Calculated properties

PBE predicts that Li3In (Fm-3m) (+3% uniaxial strain along [110]) has an atomic volume of 18.6 Å^3/atom.

r2SCAN+D3(BJ) predicts that MoTaS₃Se (P3m1) ((0001)-plane biaxial strain: -0.5%) has a density of electronic states g(E) within roughly 0.2 eV on either side of the Fermi level of 0.408 states/eV per atom.

vdW-DF-C09 gives FeSi-type ruthenium monosilicide (P2₁3) an atomic volume of 13.1 Å^3/atom.

revPBE+D3(BJ) gives Zn₂Sn₃MgO₆ (Pm) (remark: doubtful) a harmonic mean of the directional hole effective masses of 1.469 mₑ.

PBE+U gives FeAuO₃ (Cm) a unit-cell edge length a of 20.07 angstrom, a unit-cell parameter b of 3.379 angstrom, a c-axis length of 8.568 angstrom and an interaxial angle β in the conventional cell of 111.6 °.

MACE-MPA-0 (machine-learned potential) predicts that SnGe₂SiO₈ (Pmmn) has a G_VRH of 124.1 GPa, a VRH-averaged elastic modulus E of 311.3 GPa, a highest zone-center phonon frequency of the computed cell of 833.9 cm⁻¹, an E − E(Imm2 ordering) of -3.155 meV per atom, a Voigt-Reuss-Hill Poisson ratio ν_VRH of 0.254 and an isotropic aggregate VP of 8.041 km/s.

PBEsol gives Sn2HfRuO6 (P4/mmm) a ΔEf of -1.72 eV per atom.

PBEsol predicts that NbTaCN (R3m) ((0001)-plane biaxial strain: +1%) has a density of electronic states g(E) within roughly 0.2 eV on either side of the Fermi level of 0.296 states/eV per atom, a mean Fermi velocity ⟨vF⟩ of 7.720 10⁵ m/s, a strain energy per atom of 3.857 meV per atom and an average of the two in-plane principal stresses (tension taken as positive) of 5.812 GPa.

PBEsol predicts that InBN₂ (R3̄m) has a crystal density of 7.221 g/cm³, a mean nearest-neighbour (NN) spacing of 1.988 angstrom, a unit-cell edge length a of 2.871 angstrom, a c-axis length of 14.85 angstrom and a mean bond length between the B site and its 6 nearest neighbours of 1.890 angstrom.

MACE-MPA-0 (machine-learned potential) gives BaHf3O6 (P4/mmm) an atomic volume of 14.3 Å^3/atom.

LDA predicts that alpha-quartz SiO2 (P3221) has a static εr of 4.7. Experiment gives it a static permittivity of 4.5 (quartz, at 1.8 GHz).

PET-OMAD-S (machine-learned potential) gives GeSi₂O₆ (C2) ((100)-plane biaxial strain: -0.8%) an atomic volume of 12.9 Å^3/atom.

r2SCAN predicts that SnC (P63mc) (+3% biaxial strain in the (0001) plane, other dimensions held) has an electron effective mass m* of 0.06 mₑ.

HSE06 predicts that MnSbSe2I (C2/m) (spins ferromagnetic) has a largest on-site spin moment of 4.510 μ_B.

PBEsol predicts that Sn₂Cu₅Ag (Pm) ((010)-plane biaxial strain: +2%) has an atomic volume of 14.9 Å^3/atom.

revPBE predicts that SnPbCs₂Br₆ (P4/mmm) has a theoretical direct gap Eg,dir of 1.121 eV.

r2SCAN predicts that Cr₂K₄Rb₂O₇ (P2₁/c) has a largest on-site spin moment of 1.790 μ_B.

PBEsol predicts that calcium titanate (Amm2) has a total-energy difference E − E_P4mm of 4.84 meV per atom.

PET-OMat-S (machine-learned potential) predicts that MgS (P63mc) (+2% biaxial strain in the (0001) plane) has an atomic volume of 23.6 Å^3/atom. In the lab, unstrained MgS (Fm-3m) shows a volume of 17.61 Å³/atom (diffraction).

PBEsol gives Zr₃Ta₂CN₄ (Amm2) an atomic volume of 11.6 Å^3/atom.

GFN1-xTB (tight binding) predicts that rock-salt vanadium carbide (Fm3̄m) has a B0 of 213 GPa.

rev-vdW-DF2 predicts that bismuth sulfide (R3̄m) ((0001)-plane biaxial strain: +1.5%) has an atomic volume of 26.4 Å^3/atom. Experiment gives unstrained Bi2S3 (Pnma) a volume of 25.11 Å³/atom (diffraction).

LDA gives Bi₂CoGeO₆ (R3) (biaxially strained by -2.25% in the (0001) plane, cell otherwise fixed) a total magnetic moment per atom of 0.30 μB per atom.

PBE+D3(BJ) gives V₂S₂SeTe (P3m1) a crystal density of 5.450 g/cm³, a mean nearest-neighbour (NN) spacing of 2.438 angstrom, a unit-cell edge length a of 3.268 angstrom, a c-axis length of 24.55 angstrom and a mean bond length between the V site and its 6 nearest neighbours of 2.470 angstrom.

MACE-MPA-0 (machine-learned potential) gives ordered W₀.₅Mo₀.₅N (Cc) ((001)-plane biaxial strain: -2%) (remark: doubtful) a strain energy per atom of 25.24 meV per atom and an average of the two in-plane principal stresses (tension taken as positive) of -21.51 GPa.

revPBE gives tetragonal barium titanate (P4mm) a theoretical direct gap Eg,dir of 2.289 eV. In the lab, it shows a smallest direct gap of 3.05 eV (298 K, optical absorption).

AM05 predicts that half-Heusler LuNiSb (F-43m) has an atomic volume of 19.5 Å^3/atom. In experiments on LuNiSb (F-43m), the volume is 20.04 Å³/atom (diffraction).

HSE06 gives HfTi3O8 (P2/m) a theoretical direct gap Eg,dir of 3.537 eV.

PBE predicts that WMoO6 (Pmma) (+1.2% shear strain between [100] and [001]) has a theoretical band gap Eg of 0.19 eV.

PBE0@PBE gives Zr₂CaSrO₆ (Imm2) a theoretical band gap Eg of 6.43 eV.

SevenNet-l3i5 (machine-learned potential) predicts that NiCo2Si6 (P-3m1) (at 5 GPa) has an atomic volume of 12.6 Å^3/atom.

MACE-MPA-0 (machine-learned potential) predicts that CrMn5GaGe (Amm2) (+1.8% shear strain between [001] and [010]) (remark: doubtful: it relaxed to a cell whose proportions differ from the given one's by over 8%) has a strain energy per atom of 1.251 meV per atom and a τ_shear of 1.803 GPa.